MgCd5S2Te4 (P3m1), at 1.5 GPa | r2SCAN+D3(BJ)-ATM | calculated electronic band gap 0.70 eV
AuZn5 (P-62m, hexagonal), at 7.5 GPa | LDA | DOS near E_F (about ±0.2 eV) 0.153 states/eV per atom
Zr2CrMn2Fe (C2/m) | SOGGA (remark: doubtful) | net magnetic moment μ 0.45 Bohr magnetons per atom
ordered Al0.75Ga0.25P0.25As0.75 (R3m, rhombohedral) | PET-OMAD-S (machine-learned potential) | Voigt–Reuss–Hill shear modulus 37.21 GPa | E_Hill 94.71 GPa | elastic constant C11 126.9 GPa | elastic constant C12 43.99 GPa | elastic constant C13 36.69 GPa | elastic constant C33 136.4 GPa
ordered InP0.4As0.4Sb0.2 (Imm2, orthorhombic) | PBEsol | atomic volume 28.2 Å³/atom
Rb2YH5 (I4mm, tetragonal) | HSE06 | calculated direct band gap 4.055 eV
ordered Mg2PtIn0.5Al0.5 (P-6m2, hexagonal) | SG4 | atomic volume 18.5 Å³/atom
CaAlAsO (P63mc) | TPSSh | calculated electronic band gap 2.80 eV
Cd6ZnSe3Te4 (R3m, rhombohedral) | PBEsol | elastic constant C33 77.53 GPa | elastic constant C44 13.18 GPa | ν (Hill average) 0.349 | aggregate compressional wave velocity V_P 3.405 km/s | transverse wave speed c_T in a polycrystalline solid 1.641 km/s | θ_D from elastic constants 175.6 K
CaF2-type iron disilicide, +2.4% biaxial strain in the (001) plane | LDA | DOS near E_F (about ±0.2 eV) 0.834 states/eV per atom | mean carrier speed at the Fermi energy 4.155 10⁵ m/s | strain energy 6.981 meV atom⁻¹ | avg. in-plane stress (+ = tension) 4.244 GPa
LuBi3O4Br4 (I4mm) | r2SCAN+D3(BJ) | ρ 7.963 g cm⁻³ | mean NN distance 2.552 Å | lattice constant a 5.482 Å | c-axis length 16.45 Å | average distance between Lu and its 4 nearest neighbours 2.218 Å | average distance between Bi and its 4 nearest neighbours 2.308 Å
Al5N3PAs (Imm2, orthorhombic) | HSE06 | calculated electronic band gap 0.50 eV
Ru2AgCu5 (P4/mmm, tetragonal) | MS1 | calculated electronic band gap 0.00 eV
SrNiCu2 (R-3m, rhombohedral) | HSE06 (remark: doubtful: it includes the strain energy of another functional's geometry) | heat of formation 0.00 eV/atom
manganese aluminium boride MAB phase | PBEsol | atomic volume 8.8 Å³/atom [measured: volume = 9.35 Å³/atom (diffraction)]
TiNb2TaC4 (Pmmm, orthorhombic) | r2SCAN-L | atomic volume 11.0 Å³/atom
InGaBAs3 (Cm, monoclinic) | PBEsol | softest optical mode frequency at q = 0 (negative if unstable) 55.90 cm^-1
ordered LaSn0.75Ge0.25 (Cm, monoclinic) | LAK (remark: doubtful: it includes the strain energy of another functional's geometry) | mixing energy relative to LaSn and LaGe in the Cmcm structure 20.80 meV atom⁻¹
LaIr2B2N (I4/mmm, tetragonal), +1.6% uniaxial strain along [001] | HSE03 | DOS near E_F (about ±0.2 eV) 0.124 states/eV per atom | strain energy 2.583 meV atom⁻¹ | uniaxial tensile stress (negative in compression) 4.098 GPa
ZrNbAl6 (C2/m, monoclinic) | PBEsol | θ_D from elastic constants 610.8 K
CoPt3Al4 (R3, rhombohedral), at 1.5 GPa | r²SCAN | lattice constant a 6.801 Å | c-axis length 8.278 Å | ρ 11.30 g cm⁻³ | mean NN distance 2.484 Å | shortest bond length from Pt to its first coordination sphere 2.498 Å | distance from Pt to its farthest first-shell neighbor 2.986 Å
Ba2PbSnSe3S (Pm, monoclinic) | PET-OMat-S (machine-learned potential) | atomic volume 32.8 Å³/atom
TaIrRuAl (R3m, rhombohedral) | PBEsol | DOS near E_F (about ±0.4 eV) 0.897 states/eV per atom | maximum zone-centre phonon frequency ω_max of the modelled cell 303.5 cm^-1
ordered Si0.5Ge0.5 (Imm2, orthorhombic), -1.6% biaxial strain in the (001) plane | Tersoff (force field) | strain energy 6.452 meV atom⁻¹ | avg. in-plane stress (+ = tension) -2.888 GPa